Calculated properties

L12 Fe3Pt (space group Pm-3m) by GGA-PBEsol -> magnetic moment per atom 1.98 μB/atom; vs expt.: Fe0.75Pt0.25 (alloy, Fm-3m): saturation moment per atom = 2.27 μB (experiment)